First-principles data

According to r²SCAN, chalcopyrite zinc germanium diarsenide has a volume of 22.6 Å³/atom. Experimentally, it has a volume of 22.40 Å³/atom (diffraction). According to GGA-PBE, the manganese niobium phosphide MnNbP₂ (P3̄m1) has a volume of 14.4 Å³/atom. According to PET-OMat-S (machine-learned potential), wurtzite indium monoantimonide (+1% (112̄0) biaxial strain) has a volume of 37.0 Å³/atom. In experiments on unstrained InSb (F-43m), the volume is 33.98 Å³/atom (diffraction). At the GGA-PBE level, Al₃Ga₃P₄As₂ (Pmm2) shows a volume of 21.7 Å³/atom. At the LDA level, wurtzite aluminium arsenide (P6₃mc) (+0.75% [11̄00] uniaxial strain) shows a volume of 22.6 Å³/atom. When unstrained AlAs (F-43m) is measured, the volume is 22.67 Å³/atom (diffraction). According to PET-OMAD-S (machine-learned potential), the scandium gallium nitride Sc₂GaN₃ (I4/mmm) has a volume of 10.7 Å³/atom. At the LDA level, rock salt sodium bromide (Fm3̄m) shows a volume of 24.6 Å³/atom. In experiments on it, the volume is 26.65 Å³/atom (305 K, diffraction). According to rev-vdW-DF2, body-centered cubic gold has a volume of 17.6 Å³/atom. As measured, Au (Fm-3m) has a volume of 16.96 Å³/atom (diffraction). According to LDA, hexagonal diamond elemental silicon (+3% (0001) biaxial strain) has a volume of 20.9 Å³/atom. Experimentally, unstrained Si (Fd-3m) has a volume of 20.02 Å³/atom (300 K, diffraction). At the CHGNet 0.3.0 (machine-learned potential) level, chromic sulfide (R3̄) (+2.4% [0001] uniaxial strain) shows a volume of 17.7 Å³/atom. At the r²SCAN level, wurtzite CdTe (P63mc) shows a volume of 35.3 Å³/atom. As measured, CdTe (F-43m) has a volume of 34.01 Å³/atom (diffraction). According to GGA-PBEsol, the Nb-Mo-Ga compound NbMoGa₁₀ (R3̄) has a volume of 15.9 Å³/atom. According to PET-MAD-S 1.6 (machine-learned potential), SiSbAsO₇ (P6₃) (+2.4% (112̄0) biaxial strain) has a volume of 14.2 Å³/atom. At the r²SCAN level, the Pd-Au-Cu-Sn compound PdAu₄Cu₃Sn₄ (C2/m) (pressure: 6 GPa) shows a volume of 17.4 Å³/atom. At the GGA-PBEsol level, the barium platinum oxide BaPt₃O₆ (Cmmm) shows a volume of 12.9 Å³/atom. At the MACE-MPA-0 (machine-learned potential) level, chalcopyrite cadmium germanium diarsenide (I4̄2d) (+1.5% (001) biaxial strain) shows a volume of 26.5 Å³/atom. According to GFN1-xTB (tight binding), fcc Ir (Fm-3m) has a volume of 15.2 Å³/atom. Experimentally, it has a volume of 14.15 Å³/atom (diffraction). According to GGA-PBEsol, the niobium molybdenum nitride NbMoN₂ (P3̄m1) has a volume of 10.1 Å³/atom. At the r2SCAN+D4 level, Li5BiO (F-43m) shows a volume of 17.4 Å³/atom. At the SevenNet-l3i5 (machine-learned potential) level, the sodium lanthanum hafnium oxide NaLaHf₂O₆ (Amm2) (relaxed from the Cm phase) shows a volume of 14.0 Å³/atom. According to rev-vdW-DF2, Cu₂TeBr₂ (Pmmm) has a volume of 29.7 Å³/atom. According to GGA-PBEsol, the hafnium titanium oxide HfTi₃O₈ (C2/m) (-1% (100) biaxial strain) has a volume of 10.8 Å³/atom. According to GGA-PBEsol, Al₄Sb₃P (Amm2) (ordered variant in Ima2) has a volume of 26.9 Å³/atom. At the r²SCAN level, the tungsten vanadium silicide WVSi₄ (I4₁/amd) shows a volume of 13.0 Å³/atom.